Computed values

1. CdZn₅S₆ (No. 156), ε_biax = +3% in the (0001) plane, all other strains zero: PBE orientationally averaged effective hole mass (harmonic average) 0.510 m0, E_strain 16.14 meV per atom, average in-plane stress (tensile positive) 4.037 GPa
2. full-Heusler Co₂MnSi, [110], [001] shear strain component = +2.25%: AM05 magnetic moment 1.25 μB/atom; vs observed: unstrained Co2MnSi (L2_1 full Heusler, Fm-3m): saturation moment per atom 1.268 μB (4 K, neutron diffraction)
3. YbMg₂Sb₂ (No. 164), (0001) plane strained biaxially by -1.5%: HSE06 (remark: 4f levels left out) calculated VBM–CBM gap 1.36 eV
4. MgSnZn₂O₄ (No. 111), at p = 8 GPa: PBE (remark: without LO-TO splitting) highest optical phonon frequency at Γ 504 cm-1
5. SrIn2TiO6 (R32): BLYP conduction-band effective mass 0.61 m0
6. GeSi₂ (No. 15), (001) plane strained biaxially by -3.6%: LDA average volume per atom 19.0 Å³/atom
7. Cr₃Fe₃Ge₂ (No. 38): r²SCAN+rVV10 (remark: doubtful: it includes the strain energy of another functional's geometry) formation enthalpy 0.14 eV/atom
8. manganese monosulfide (No. 166), (0001) plane strained biaxially by -1.5%: PBE cell parameter a 3.585 Å, unit-cell parameter c 8.941 Å, density 4.354 g/cm³, mean NN distance 2.551 Å, shortest Mn–X distance (X in the first shell) 2.551 Å, largest Mn–ligand distance in the first coordination shell 2.551 Å; vs observed: unstrained MnS (alabandite, Fm-3m): density 4.05 g/cm³ (calculated from X-ray cell)
9. molybdenum: EAM (force field) bulk modulus 261 GPa; vs observed: bulk modulus 272.5 GPa (298 K, isothermal)
10. Ti3VC2N2 (R-3m), +1.6% uniaxial strain along [0001]: r2SCAN density of electronic states g(E) within roughly 0.2 eV on either side of the Fermi level 0.395 states/eV per atom
11. SnSi₅C₆ (No. 156), ε_biax = +2.4% in the (0001) plane, all other strains zero: PBE orientationally averaged effective hole mass (harmonic average) 0.625 m0, E_strain 19.44 meV per atom, average in-plane stress (tensile positive) 10.92 GPa
12. Fe₂CoNi (No. 63), in the Fe₂CoPd lattice: PBE density of electronic states g(E) within roughly 0.2 eV on either side of the Fermi level 0.904 states/eV per atom, spin polarization near the Fermi level -66.25 %, maximum local spin moment 2.856 μ_B
13. Sn2PtS6 (P-3m1): PBE+D3(BJ) min. optical phonon freq. at Γ (imag. as negative) 27.13 cm-1, mean clamped-ion dielectric constant 10.75, isotropically averaged refractive index n(λ → ∞) 3.279
14. strontium nitride chloride (No. 166), (0001) plane strained biaxially by +2%: PBEsol relative change in the (0001) interplanar spacing -1.278 %
15. indium(II) selenide, freestanding sheet: r²SCAN+D4 electron affinity (EA) 4.22 eV
16. CaZn₂ (No. 74), at p = 2 GPa: PET-MAD-S 1.6 (machine-learned potential) average volume per atom 19.8 Å³/atom
17. InAuO (No. 67): PBE+D3(BJ) formation enthalpy -0.23 eV/atom
18. SnSiO₄ (No. 65), (100) plane strained biaxially by +0.8%: rigid-ion Morse (force field) E_strain 1.630 meV per atom, average in-plane stress (tensile positive) 3.208 GPa
19. zinc-blende InAs (F-43m), -0.8% biaxial strain in the (001) plane: LDA E_strain 0.840 meV per atom, average in-plane stress (tensile positive) -0.630 GPa
20. In₂TeO (No. 40): LDA calculated VBM–CBM gap 0.22 eV
21. TiMoSe4 (P-6m2): PBE+D3(BJ) average volume per atom 20.3 Å³/atom
22. HoFe₄Al₈ (No. 139): PBE formation enthalpy -0.43 eV/atom
23. HfSSe, freestanding sheet, uniaxially strained by +1.6% along a shortest lattice vector, transverse dimensions unchanged: SCAN calculated VBM–CBM gap 1.10 eV
24. Sr₂TiRuO₆ (No. 123): PBE average volume per atom 12.2 Å³/atom